Within r2SCAN+rVV10, Ag6ThBr12 (#148) is found to have an unscreened plasma frequency of 0.63 eV, an rms band velocity at the Fermi level of 1.49 ×10⁵ m/s, an electrical resistivity times electron MFP of 197 ×10⁻¹⁶ Ω m², a min. plasma freq. of 0.11 eV, a maximum plasma energy ħω_p of 0.77 eV and a ρλ product along the best axis of 134 ×10⁻¹⁶ Ω m².
Within DFT-r2SCAN, ScMg5Pd6 (#10) is found to have an unscreened plasma frequency of 5.74 eV, an rms band velocity at the Fermi level of 6.99 ×10⁵ m/s, an electrical resistivity times electron MFP of 11.0 ×10⁻¹⁶ Ω m², a min. plasma freq. of 5.01 eV, a maximum plasma energy ħω_p of 6.11 eV and a ρλ product along the best axis of 9.83 ×10⁻¹⁶ Ω m².
Within DFT-r2SCAN, Sc2Ni3Ru (#166) is found to have an unscreened plasma frequency of 3.70 eV, an rms band velocity at the Fermi level of 2.95 ×10⁵ m/s, an electrical resistivity times electron MFP of 11.9 ×10⁻¹⁶ Ω m², a min. plasma freq. of 3.55 eV, a maximum plasma energy ħω_p of 3.97 eV and a ρλ product along the best axis of 9.72 ×10⁻¹⁶ Ω m².
Sc6CuGa5 (#65) was studied in DFT-r2SCAN, where its unscreened plasma frequency equals 2.72 eV, its rms band velocity at the Fermi level equals 3.15 ×10⁵ m/s, its electrical resistivity times electron MFP equals 23.1 ×10⁻¹⁶ Ω m², its min. plasma freq. equals 2.55 eV, its maximum plasma energy ħω_p equals 2.81 eV and its ρλ product along the best axis equals 21.9 ×10⁻¹⁶ Ω m².
Within DFT-r2SCAN, Pd6In5Sn (#65) is found to have an unscreened plasma frequency of 6.44 eV, an rms band velocity at the Fermi level of 9.55 ×10⁵ m/s, an electrical resistivity times electron MFP of 11.9 ×10⁻¹⁶ Ω m², a min. plasma freq. of 6.37 eV, a maximum plasma energy ħω_p of 6.55 eV and a ρλ product along the best axis of 11.5 ×10⁻¹⁶ Ω m².
Within DFT-r2SCAN, FeCo (#164) is found to have an unscreened plasma frequency of 6.53 eV, an rms band velocity at the Fermi level of 6.55 ×10⁵ m/s, an electrical resistivity times electron MFP of 10.2 ×10⁻¹⁶ Ω m², a min. plasma freq. of 6.43 eV, a maximum plasma energy ħω_p of 6.58 eV and a ρλ product along the best axis of 9.70 ×10⁻¹⁶ Ω m².
Sr4CaMg5 (#123) was studied in DFT-r2SCAN, where its unscreened plasma frequency equals 4.54 eV, its rms band velocity at the Fermi level equals 5.73 ×10⁵ m/s, its electrical resistivity times electron MFP equals 14.9 ×10⁻¹⁶ Ω m², its min. plasma freq. equals 4.46 eV, its maximum plasma energy ħω_p equals 4.58 eV and its ρλ product along the best axis equals 14.7 ×10⁻¹⁶ Ω m².
Au8Zn2Sb (#12) was studied in DFT-r2SCAN, where its unscreened plasma frequency equals 5.60 eV, its rms band velocity at the Fermi level equals 9.05 ×10⁵ m/s, its electrical resistivity times electron MFP equals 14.9 ×10⁻¹⁶ Ω m², its min. plasma freq. equals 5.53 eV, its maximum plasma energy ħω_p equals 5.69 eV and its ρλ product along the best axis equals 14.6 ×10⁻¹⁶ Ω m².
Within DFT-r2SCAN, TiNb3N4 (#221) is found to have an unscreened plasma frequency of 9.68 eV, an rms band velocity at the Fermi level of 9.11 ×10⁵ m/s and an electrical resistivity times electron MFP of 4.89 ×10⁻¹⁶ Ω m².
Within DFT-r2SCAN, ScMg8 (#139) is found to have an unscreened plasma frequency of 4.73 eV, an rms band velocity at the Fermi level of 6.34 ×10⁵ m/s, an electrical resistivity times electron MFP of 15.3 ×10⁻¹⁶ Ω m², a min. plasma freq. of 4.52 eV, a maximum plasma energy ħω_p of 5.12 eV and a ρλ product along the best axis of 12.7 ×10⁻¹⁶ Ω m².
PdPt3Ag2 (#164) was studied in DFT-r2SCAN, where its unscreened plasma frequency equals 6.37 eV, its rms band velocity at the Fermi level equals 6.27 ×10⁵ m/s, its electrical resistivity times electron MFP equals 8.46 ×10⁻¹⁶ Ω m², its min. plasma freq. equals 3.69 eV, its maximum plasma energy ħω_p equals 7.35 eV and its ρλ product along the best axis equals 6.37 ×10⁻¹⁶ Ω m².
Within DFT-r2SCAN, Ni2Pd5 (#15) is found to have an unscreened plasma frequency of 4.14 eV, an rms band velocity at the Fermi level of 3.30 ×10⁵ m/s, an electrical resistivity times electron MFP of 13.3 ×10⁻¹⁶ Ω m², a min. plasma freq. of 4.00 eV, a maximum plasma energy ħω_p of 4.27 eV and a ρλ product along the best axis of 12.1 ×10⁻¹⁶ Ω m².
Mg3Ir2In (Cmmm) was studied in DFT-r2SCAN, where its unscreened plasma frequency equals 5.32 eV, its rms band velocity at the Fermi level equals 7.95 ×10⁵ m/s, its electrical resistivity times electron MFP equals 14.6 ×10⁻¹⁶ Ω m², its min. plasma freq. equals 4.61 eV, its maximum plasma energy ħω_p equals 6.33 eV and its ρλ product along the best axis equals 10.1 ×10⁻¹⁶ Ω m².
Within DFT-r2SCAN, MgFe2Rh3 (#123) is found to have an unscreened plasma frequency of 4.59 eV, an rms band velocity at the Fermi level of 9.63 ×10⁵ m/s, an electrical resistivity times electron MFP of 23.2 ×10⁻¹⁶ Ω m², a min. plasma freq. of 3.68 eV, a maximum plasma energy ħω_p of 4.98 eV and a ρλ product along the best axis of 19.4 ×10⁻¹⁶ Ω m².
Chevrel-phase UMo6S8 was studied in DFT-r2SCAN, where its unscreened plasma frequency equals 1.27 eV, its rms band velocity at the Fermi level equals 1.63 ×10⁵ m/s, its electrical resistivity times electron MFP equals 55.4 ×10⁻¹⁶ Ω m², its min. plasma freq. equals 0.93 eV, its maximum plasma energy ħω_p equals 1.77 eV and its ρλ product along the best axis equals 31.4 ×10⁻¹⁶ Ω m².
Within DFT-r2SCAN, SrRh3Si2 (#74) is found to have an unscreened plasma frequency of 4.08 eV, an rms band velocity at the Fermi level of 5.61 ×10⁵ m/s, an electrical resistivity times electron MFP of 17.7 ×10⁻¹⁶ Ω m², a min. plasma freq. of 2.11 eV, a maximum plasma energy ħω_p of 6.27 eV and a ρλ product along the best axis of 8.01 ×10⁻¹⁶ Ω m².
Within DFT-r2SCAN, ScFeRh2Sb2 (#31) is found to have an unscreened plasma frequency of 2.37 eV, an rms band velocity at the Fermi level of 3.59 ×10⁵ m/s, an electrical resistivity times electron MFP of 34.6 ×10⁻¹⁶ Ω m², a min. plasma freq. of 1.48 eV, a maximum plasma energy ħω_p of 2.82 eV and a ρλ product along the best axis of 25.0 ×10⁻¹⁶ Ω m².
CaLa7Y4 (#2) was studied in DFT-r2SCAN, where its unscreened plasma frequency equals 1.83 eV, its rms band velocity at the Fermi level equals 2.12 ×10⁵ m/s, its electrical resistivity times electron MFP equals 33.4 ×10⁻¹⁶ Ω m², its min. plasma freq. equals 1.54 eV, its maximum plasma energy ħω_p equals 2.17 eV and its ρλ product along the best axis equals 25.0 ×10⁻¹⁶ Ω m².
CsV2Br6 (C2/m) was studied in r2SCAN+U+rVV10, where its unscreened plasma frequency equals 0.35 eV, its rms band velocity at the Fermi level equals 0.74 ×10⁵ m/s, its electrical resistivity times electron MFP equals 336 ×10⁻¹⁶ Ω m², its min. plasma freq. equals 0.07 eV, its maximum plasma energy ħω_p equals 0.51 eV and its ρλ product along the best axis equals 162 ×10⁻¹⁶ Ω m².
rock-salt VN (#225) was studied in DFT-r2SCAN, where its unscreened plasma frequency equals 5.29 eV, its rms band velocity at the Fermi level equals 3.40 ×10⁵ m/s and its electrical resistivity times electron MFP equals 6.46 ×10⁻¹⁶ Ω m². Experimentally, VN (Fm-3m) has a plasma energy of 8.04 eV (film, 295 K, Drude-Lorentz fit to published optical spectra).
Within DFT-r2SCAN, CoNiZnGa (#216) is found to have an unscreened plasma frequency of 4.89 eV, an rms band velocity at the Fermi level of 6.27 ×10⁵ m/s and an electrical resistivity times electron MFP of 13.2 ×10⁻¹⁶ Ω m².
Ca5Au6Zn (#71) was studied in DFT-r2SCAN, where its unscreened plasma frequency equals 4.36 eV, its rms band velocity at the Fermi level equals 5.62 ×10⁵ m/s, its electrical resistivity times electron MFP equals 16.1 ×10⁻¹⁶ Ω m², its min. plasma freq. equals 3.79 eV, its maximum plasma energy ħω_p equals 5.19 eV and its ρλ product along the best axis equals 12.4 ×10⁻¹⁶ Ω m².
Within DFT-r2SCAN, Sc2RhGa2 (C2/m) is found to have an unscreened plasma frequency of 3.77 eV, an rms band velocity at the Fermi level of 4.32 ×10⁵ m/s, an electrical resistivity times electron MFP of 16.0 ×10⁻¹⁶ Ω m², a min. plasma freq. of 1.71 eV, a maximum plasma energy ħω_p of 5.73 eV and a ρλ product along the best axis of 7.20 ×10⁻¹⁶ Ω m².
YAu (#62) was studied in DFT-r2SCAN, where its unscreened plasma frequency equals 3.05 eV, its rms band velocity at the Fermi level equals 3.17 ×10⁵ m/s, its electrical resistivity times electron MFP equals 18.7 ×10⁻¹⁶ Ω m², its min. plasma freq. equals 2.77 eV, its maximum plasma energy ħω_p equals 3.27 eV and its ρλ product along the best axis equals 15.9 ×10⁻¹⁶ Ω m².
Within DFT-r2SCAN, Ba2SrCaAu (P4/mmm) is found to have an unscreened plasma frequency of 2.53 eV, an rms band velocity at the Fermi level of 4.32 ×10⁵ m/s, an electrical resistivity times electron MFP of 36.0 ×10⁻¹⁶ Ω m², a min. plasma freq. of 2.37 eV, a maximum plasma energy ħω_p of 2.61 eV and a ρλ product along the best axis of 34.2 ×10⁻¹⁶ Ω m².
BaAgIn2Sn (#44) was studied in DFT-r2SCAN, where its unscreened plasma frequency equals 3.77 eV, its rms band velocity at the Fermi level equals 7.52 ×10⁵ m/s, its electrical resistivity times electron MFP equals 27.2 ×10⁻¹⁶ Ω m², its min. plasma freq. equals 2.89 eV, its maximum plasma energy ħω_p equals 4.40 eV and its ρλ product along the best axis equals 20.4 ×10⁻¹⁶ Ω m².
Within DFT-r2SCAN, Sr6PdAg5 (#65) is found to have an unscreened plasma frequency of 5.00 eV, an rms band velocity at the Fermi level of 6.15 ×10⁵ m/s, an electrical resistivity times electron MFP of 13.1 ×10⁻¹⁶ Ω m², a min. plasma freq. of 4.92 eV, a maximum plasma energy ħω_p of 5.12 eV and a ρλ product along the best axis of 12.4 ×10⁻¹⁶ Ω m².
Within DFT-r2SCAN, PrFe2Si2 (I4/mmm) is found to have an unscreened plasma frequency of 3.87 eV, an rms band velocity at the Fermi level of 5.81 ×10⁵ m/s, an electrical resistivity times electron MFP of 21.5 ×10⁻¹⁶ Ω m², a min. plasma freq. of 3.52 eV, a maximum plasma energy ħω_p of 4.48 eV and a ρλ product along the best axis of 18.2 ×10⁻¹⁶ Ω m².
Within DFT-r2SCAN, LaAg2Sn (#194) is found to have an unscreened plasma frequency of 3.70 eV, an rms band velocity at the Fermi level of 3.74 ×10⁵ m/s, an electrical resistivity times electron MFP of 16.0 ×10⁻¹⁶ Ω m², a min. plasma freq. of 3.21 eV, a maximum plasma energy ħω_p of 3.92 eV and a ρλ product along the best axis of 15.0 ×10⁻¹⁶ Ω m².
Mg13Rh (C2/m) was studied in DFT-r2SCAN, where its unscreened plasma frequency equals 4.40 eV, its rms band velocity at the Fermi level equals 7.06 ×10⁵ m/s, its electrical resistivity times electron MFP equals 19.9 ×10⁻¹⁶ Ω m², its min. plasma freq. equals 4.32 eV, its maximum plasma energy ħω_p equals 4.55 eV and its ρλ product along the best axis equals 19.1 ×10⁻¹⁶ Ω m².
Within DFT-r2SCAN, ScZn2Al2 (#139) is found to have an unscreened plasma frequency of 4.34 eV, an rms band velocity at the Fermi level of 6.84 ×10⁵ m/s, an electrical resistivity times electron MFP of 20.6 ×10⁻¹⁶ Ω m², a min. plasma freq. of 2.96 eV, a maximum plasma energy ħω_p of 4.88 eV and a ρλ product along the best axis of 16.8 ×10⁻¹⁶ Ω m².
Within DFT-r2SCAN, SnNbSe2 (P-6m2) is found to have an unscreened plasma frequency of 3.74 eV, an rms band velocity at the Fermi level of 6.52 ×10⁵ m/s, an electrical resistivity times electron MFP of 27.6 ×10⁻¹⁶ Ω m², a min. plasma freq. of 1.96 eV, a maximum plasma energy ħω_p of 4.36 eV and a ρλ product along the best axis of 21.2 ×10⁻¹⁶ Ω m².